LDA gives the (010) surface of TiO2 (Pnma) (9.2 Å film) a surface energy per unit area of 0.7 J m⁻². In the lab, TiO2 (rutile, P42/mnm) shows a mean surface energy of 2.2 J/m² (calorimetry).
r2SCAN predicts that La$_{2}$Na$_{2}$O$_{10}$Si$_{3}$ (I4/mmm) has a calculated maximum bandgap in the neighbourhood of the Fermi energy of 3.382 eV and a calculated E$_{LUMO}$ − E$_{HOMO}$ of 3.382 eV.
PBE+D3 gives a 2D form of ordered GaSe$_{0.5}$S$_{0.5}$ (P3m1) (2-layer) an IP of 5.6 eV.
r2SCAN predicts that a neutral missing titanium atom in orthorhombic BaO$_{3}$Ti (in-plane strain: +2.4% biaxial, plane: (001), cell size: 30 atoms, μ$_{i}$ = μ$_{i}$(pure element)) (remark: doubtful: it includes the strain energy of another functional's geometry) has an E$_{f}$ of 15.6 eV.
PBE+D3(BJ) predicts that a 2D form of ordered W$_{0.5}$Mo$_{0.5}$S$_{2}$ (Pmmn) (2-layer) has a mean distance to the closest neighbouring atom of 2.403 Å, a thickness between the outermost atoms of 9.220 Å and a mean interlayer d-spacing of 6.075 Å.
LDA predicts that rutile O$_{2}$V has a net spin moment of 0.3 μ_B/atom.
r2SCAN gives a neutral phosphorus-on-tantalum antisite (site 1 of 3) in ordered Ta$_{0.5}$Nb$_{0.5}$P (Cm) (36-atom host supercell) an average outward movement of the atoms coordinating the defect site of 0.011 Å and a max. displacement of host atoms of 0.056 Å.
PBEsol gives GeSi$_{3}$TiV (C2) an average volume per atom of 14 A^3/atom.
r2SCAN gives Ga4AlIn3O12 (R3) (remark: doubtful: it includes the strain energy of another functional's geometry) an E$_{f}$ of -2.1 eV per atom.
PBE predicts that Cs₂LiSbIBr₅ (Cm) has a mean Br NN distance of 2.669 Å and a mean I NN distance of 2.951 Å.
r2SCAN predicts that indium at the tin position in AuNi$_{2}$Sn (P4/mmm) (on 1 of 8 sublattice sites) has a mean density of states in a window of roughly ±0.4 eV centred on E$_{F}$ of 0.555 states/eV per atom.
PBE+D3(BJ) predicts that a 2D form of Bi$_{2}$Sb$_{4}$Se$_{3}$Te$_{6}$ (C2/m) (2-layer) has a cleavage energy E$_{cl}$ of 0.4 J m⁻².
r2SCAN gives the (11-20) surface of Hf3NbC4 (R-3m) (6.5 Å film) a mean density of states in a window of roughly ±0.2 eV centred on E$_{F}$ of 0.357 states/eV per atom.
HSE06@PBE gives the (110) GeLi$_{2}$O$_{3}$ surface (Cmc2$_{1}$) (14.3-Å-thick slab) a calculated smallest direct gap of 5.256 eV. As measured, bulk GeLi2O3 (Cmc21) has an optical gap of 6.0 eV.
HSE03 gives bismuth at the tin position (site 2 of 2) in CSn (P6$_{3}$mc) (on 1 of 16 sublattice sites) a calculated maximum bandgap in the neighbourhood of the Fermi energy of 0.575 eV and a calculated E$_{LUMO}$ − E$_{HOMO}$ of 0.000 eV.
r²SCAN+D3(BJ) gives copper at the zinc position in hexagonal In$_{2}$S$_{4}$Zn (P6$_{3}$mc) (on 1 of 6 sublattice sites) a substitution energy E$_{sub}$ of 2.0 eV.
HSE06@PBE gives germanium at the phosphorus position in InP$_{2}$S$_{7}$Tl (C2) (with 25% germanium) (remark: doubtful) a calculated maximum bandgap in the neighbourhood of the Fermi energy of 1.430 eV.
PBEsol gives the (001) C$_{3}$NbTa$_{2}$ surface (I4/mmm) (6.7-Å-thick slab) a mean density of states in a window of roughly ±0.2 eV centred on E$_{F}$ of 0.373 states/eV per atom.
PBE predicts that TiNbSi4 (Amm2) (remark: doubtful: it includes the strain energy of another functional's geometry) has an E$_{f}$ of -0.5 eV per atom.
MACE-MPA-0 (machine-learned potential) predicts that AlBeGaO$_{4}$ (P2$_{1}$/m) has a G$_{H}$ of 59.16 GPa, an E$_{VRH}$ of 156.4 GPa, a highest Γ-point phonon frequency of the simulation cell of 834.5 cm^-1, a formation energy referenced to the P21/m phases of BeGa$_{2}$O$_{4}$ and BeAl$_{2}$O$_{4}$ of 7.745 meV per atom, an isotropic Poisson ratio (VRH) of 0.322 and a v$_{L}$ (polycrystal) of 7.890 km/s.
PBEsol gives laffittite (AgAsHgS$_{3}$) an average volume per atom of 21 A^3/atom. As measured, it has a volume of 21.86 Å³/atom (diffraction).
MACE-MPA-0 (machine-learned potential) gives Al$_{2}$Ga$_{3}$InP$_{6}$ (C2) an elastic Debye temperature θ$_{D}$ of 403.8 K.
PBE gives chromium at the niobium position (6-fold site) in B$_{2}$Nb$_{3}$ (P4/mbm) (on 1 of 18 sublattice sites) a mean density of states in a window of roughly ±0.4 eV centred on E$_{F}$ of 0.331 states/eV per atom.
r²SCAN+D3(BJ) gives PdNb2S3Se3 (Cm) a mean density of states in a window of roughly ±0.2 eV centred on E$_{F}$ of 0.152 states/eV per atom.
PBE predicts that B substituting for C (next to 2 Hf and 4 Ti) in Hf4Ti2C3N3 (C2/m) (16.7% B) has a mean density of states in a window of roughly ±0.4 eV centred on E$_{F}$ of 0.250 states/eV per atom.
PBE gives the (010) orthorhombic CoTe$_{2}$ surface (9.4-Å-thick slab) a work function φ of 4.8 eV.
PBE gives GaAlO3 (Pmn21) (remark: doubtful: it includes the strain energy of another functional's geometry) an E$_{f}$ of -2.2 eV per atom.
r2SCAN gives a neutral missing sulfur atom in PtSSe$_{3}$Sn (P3m1) (24-atom host supercell) a mean density of states in a window of roughly ±0.4 eV centred on E$_{F}$ of 0.140 states/eV per atom.
PBEsol gives the (010) surface of Cd2SnO4 (Pbam) (14.9 Å film) an IP of 5.9 eV.
MS2 predicts that a 2D form of TaTe$_{4}$V (P2/m) (2-layer) has a net spin moment of 0.3 μ_B/atom.
PBEsol gives oxygen at the carbon position in CNTi$_{2}$ (R-3m) (with 14.3% oxygen) a mean density of states in a window of roughly ±0.4 eV centred on E$_{F}$ of 0.323 states/eV per atom.
PBE gives Cd2SeTe (P3m1) a lattice parameter a of 4.530 Å, a unit-cell parameter c of 7.413 Å, a ρ$_{calc}$ of 5.436 g/cm³, a mean distance to the closest neighbouring atom of 2.731 Å and a shortest interatomic distance of 2.684 Å.